Calculated properties

BiSc2InN4 (P4/mmm), fixed YSc2InN4 cell
functional: SevenNet-0 (machine-learned potential)
Voigt–Reuss–Hill shear modulus: 86.74 GPa
Hill-averaged Young's modulus: 227.9 GPa
elastic tensor component C11: 363.2 GPa
elastic tensor component C12: 108.2 GPa
elastic tensor component C13: 134.0 GPa
elastic tensor component C33: 356.6 GPa

L12 Pt3In
functional: GGA-PBE
atomic volume: 16.6 Å3/atom
expt.: volume 15.86 Å³/atom (diffraction)

D023 ZrAl3, at 5 GPa
functional: r²SCAN
atomic volume: 16.5 Å3/atom
expt.: ZrAl3 (I4/mmm) at ambient pressure: volume 17.28 Å³/atom (diffraction)

Sr2SnZrO6 (I4/m)
functional: GGA-PBEsol
enthalpy of formation: -2.89 eV atom⁻¹

K2AuMnF6 (Fm-3m)
functional: GGA-PBE
magnetic moment: 0.40 μ_B/atom

RbCrSi3O8 (P-1)
functional: r²SCAN
magnetic moment: 0.23 μ_B/atom

TiSnS4 (P-3m1), +1.6% (0001) biaxial strain
functional: PBE+D3(BJ)
strain energy per atom: 4.591 meV per atom
mean in-plane stress (negative in compression): 2.465 GPa

PtSn3S5Se3 (Pm)
functional: PBE+D3(BJ)
⟨dNN⟩ (Pt site, 6-fold coordination): 2.437 Å

FeNiO4, two-dimensional (2D) nanosheet
functional: LDA
DOS within ~0.2 eV of EF: 0.392 states/eV per atom
electron spin polarization in an energy window around EF: -99.84 %
maximum site-projected spin moment: 1.804 μ_B

Al2O3 (R-3)
functional: PBE+D3(BJ)
hole eff. mass (directional harmonic avg.): 2.104 m_e

CdPbO3 (R32)
functional: GGA-PBEsol
enthalpy of formation: -1.01 eV atom⁻¹

Mo4S5Se3 (Pm), -0.8% (001) biaxial strain
functional: PBE+D3(BJ)
remark: doubtful
electron effective mass: 0.64 m_e

TiTaC2 (P4/mmm)
functional: GGA-PBE
DOS within ~0.2 eV of EF: 0.300 states/eV per atom
mean Fermi velocity ⟨vF⟩: 6.758 10⁵ m/s

1T-TiSe2, +0.75% (0001) biaxial strain
functional: LDA
remark: without LO-TO splitting
highest phonon wavenumber at q = 0 (without LO–TO splitting): 310 cm-1

Ga3As2N, sheet
functional: LDA
conduction band minimum below the vacuum level: 4.61 eV

CoZn5O6 (P3m1), +1% biaxial strain in the (0001) plane
functional: GGA-PBEsol
maximum site-projected spin moment: 2.529 μ_B
strain energy per atom: 1.479 meV per atom
mean in-plane stress (negative in compression): 2.083 GPa

V4P (Pm-3m)
functional: GGA-PBE
remark: doubtful
D_calc: 4.917 g/cc
average nearest-neighbor distance: 2.326 Å
a-axis lattice constant: 4.296 Å
⟨dNN⟩ (P site, 6-fold coordination): 2.148 Å

3C-SiC, +3% shear, axes [001] and [110]
functional: GGA-PBE
strain energy per atom: 7.092 meV per atom
shear stress: 7.213 GPa

CuPt-type InGaP2, +1.5% (0001) biaxial strain, out-of-plane dimension fixed
functional: GGA-PBEsol
electron effective mass: 0.05 m_e
expt.: InGaP2 (partially ordered, R3m): electron mass 0.08 m_e (film, from linear shift of interface free-electron to acceptor line in GaAs/InGaP2 heterostructure, magneto-photoluminescence)

TiYO3 (P3m1)
functional: SevenNet-0 (machine-learned potential)
remark: doubtful: it relaxed to a cell whose proportions differ from the given one's by over 8%
lowest q = 0 optical phonon frequency ν_opt (minus sign if imaginary): 99.10 cm-1

NbWO4 (Cmmm), +1.6% (001) biaxial strain
functional: AM05
atomic volume: 11.6 Å3/atom

Ba2SO (P4/mmm)
functional: r2SCAN+rVV10
theoretical band-gap energy: 1.92 eV

KLiAu2S2 (Amm2)
functional: PBE+D3(BJ)
theoretical band-gap energy: 1.88 eV

MgSiO3 (R3c)
functional: MACE-MPA-0 (machine-learned potential)
incompressibility: 216 GPa
expt.: MgSiO3 (bridgmanite, Pnma): bulk modulus 246.4 GPa (adiabatic)

Sc2GaAlS6 (R3)
functional: GGA-PBEsol
elastic tensor component C13: 59.00 GPa
elastic tensor component C33: 121.3 GPa
elastic tensor component C44: 23.69 GPa
polycrystalline Poisson's ratio ν (Hill average): 0.358
aggregate compressional wave velocity VP: 6.112 km s⁻¹
polycrystalline shear wave velocity: 2.873 km s⁻¹

RuCoIrSi6 (P3m1)
functional: GGA-PBEsol
DOS within ~0.2 eV of EF: 0.377 states/eV per atom

GeSi7C8 (R3m), [0001] axis strained uniaxially by -1%
functional: PET-OMat-S+D3(BJ) (machine-learned potential)
strain energy per atom: 1.844 meV per atom
stress along the uniaxial loading direction (positive for tension): -5.497 GPa

PdAs2 (I4/mmm), +2.4% (001) biaxial strain, out-of-plane dimension fixed
functional: vdW-DF-cx
DOS within ~0.2 eV of EF: 0.443 states/eV per atom
mean Fermi velocity ⟨vF⟩: 7.412 10⁵ m/s
strain energy per atom: 12.39 meV per atom
mean in-plane stress (negative in compression): 4.303 GPa

Nb2Mo (Fmmm)
functional: GGA-PBEsol
atomic volume: 16.7 Å3/atom

CaBaH4 (P-6m2)
functional: LDA
enthalpy of formation: -0.57 eV atom⁻¹

ZrTi4N5 (Immm), +2% (001) biaxial strain
functional: GGA-PBE
atomic volume: 10.4 Å3/atom

BaHfO2F2 (R3m), at 4.5 GPa
functional: WC
theoretical Eg^dir: 4.719 eV